Measurements on ZnPt3 (Pm-3m) find a volume of 14.75 Å³/atom (diffraction). We ran MACE-MPA-0 (machine-learned potential) on L12 ZnPt₃ and found that its cell volume per atom is 15 Å^3/atom.
Measurements on SrZrO3 (Pnma) find a volume of 13.79 Å³/atom (diffraction). We ran MACE-MPA-0+D3(BJ) (machine-learned potential) on strontium zirconium oxide (SrZrO₃) (Imma) and found that its cell volume per atom is 14 Å^3/atom.